Calculated properties

[DFT-PBE] MgY2GeS6 [P-6m2], at 4 GPa: cell volume per atom = 22.3 Å^3/atom
[PBEsol0] Mg2ZnSSe2 [I-4m2]: calculated minimum direct band gap = 3.613 eV
[DFT-PBE] In3PAsSb [P3m1]: bulk modulus B0 = 46 GPa
[PBE+D3(BJ)] Hg2AsF [P-6m2], +0.75% (0001) biaxial strain: density of electronic states g(E) within roughly 0.2 eV on either side of the Fermi level = 0.271 states/eV per atom, mean carrier speed at the Fermi energy = 5.851 10⁵ m/s
[DFT (r2SCAN)] Cd2Bi [P63/mmc]: density of electronic states g(E) within roughly 0.2 eV on either side of the Fermi level = 0.444 states/eV per atom
[PBE+D3] MgIn2SbP [P63mc]: density of electronic states g(E) within roughly 0.2 eV on either side of the Fermi level = 0.217 states/eV per atom
[DFT-PBEsol] Mn4N [Pm-3m]: cell volume per atom = 10.0 Å^3/atom [experiment: volume = 11.57 Å³/atom (diffraction)]
[DFT-PBEsol] SrPbZrHfO6 [I-4]: E_form = -3.01 eV atom⁻¹
[DFT-PBE] SrEu3O4 [Pm-3m]: bulk modulus B0 = 92 GPa
[DFT-PBE] delafossite PrCuO2: density of electronic states g(E) within roughly 0.2 eV on either side of the Fermi level = 1.167 states/eV per atom, mean carrier speed at the Fermi energy = 0.574 10⁵ m/s, spin polarization near EF = 100 %, max. atomic spin moment ms = 1.903 μB
[MACE-MPA-0+D3(BJ) (machine-learned potential)] Ga4AlP5 [I-4m2]: cell volume per atom = 20.2 Å^3/atom
[DFT-PBE] TaMo3S8 [Pmm2], -2.4% uniaxial deformation along [001]: density of electronic states g(E) within roughly 0.4 eV on either side of the Fermi level = 0.229 states/eV per atom
[DFT (LDA)] Ca3BN3 [P4/mmm], +2.25% uniaxial deformation along [100]: calculated minimum direct band gap = 0.455 eV
[PET-OMat-S (machine-learned potential)] CaPd2 [Fd-3m], constrained to the BaPd2 lattice (remark: without LO-TO splitting): highest Γ-point phonon frequency = 162 cm^-1
[DFT (LDA)] Ru2PdPtSi2 [P-6m2]: density of electronic states g(E) within roughly 0.2 eV on either side of the Fermi level = 0.683 states/eV per atom
[DFT (LDA)] TiWZn6 [P4/mmm]: cell volume per atom = 13.4 Å^3/atom
[DFT-PBE] InNa7O4 [Cmmm] (remark: doubtful): density of electronic states g(E) within roughly 0.4 eV on either side of the Fermi level = 0.275 states/eV per atom
[rev-vdW-DF2] BN [Fmm2], +1.5% biaxial strain in the (010) plane: elastic strain energy = 12.87 meV per atom, mean in-plane stress (negative in compression) = 14.90 GPa
[DFT (r2SCAN)] W3MoO12 [I4mm], -1.5% (100) biaxial strain: calculated bandgap energy = 0.71 eV
[DFT-PBE] Ag5CuSn2 [Pmm2], -1.2% uniaxial deformation along [100]: cell volume per atom = 18.6 Å^3/atom
[PET-OMat-S (machine-learned potential)] MoCr2Pb6 [C222] (remark: not the ground state): cell volume per atom = 24.7 Å^3/atom
[DFT-PBE] GeSn2N4 [I-42d], at 4 GPa: frequency of the lowest Γ-point optical mode (negative values denote imaginary frequencies) = 79.25 cm^-1
[DFT-PBE] NiWO4 [P2/c], +1.2% uniaxial strain along [100]: calculated bandgap energy = 0.64 eV [experiment: unstrained NiWO4 (monoclinic wolframite, P2/c): band gap = 3.0 eV (powder, 300 K, optical absorption)]
[PET-OMat-S (machine-learned potential)] NbMo5N6 [C2/m]: E_form = -0.56 eV atom⁻¹